Simulation summary

r²SCAN predicts that Mn₂YbGe₂ (I4/mmm, no. 139) (+0.8% biaxial strain in the (001) plane) (remark: not the ground state) has a volume of 19 Å³/atom. Measurements on unstrained Mn2YbGe2 (I4/mmm) find a volume of 17.89 Å³/atom (diffraction).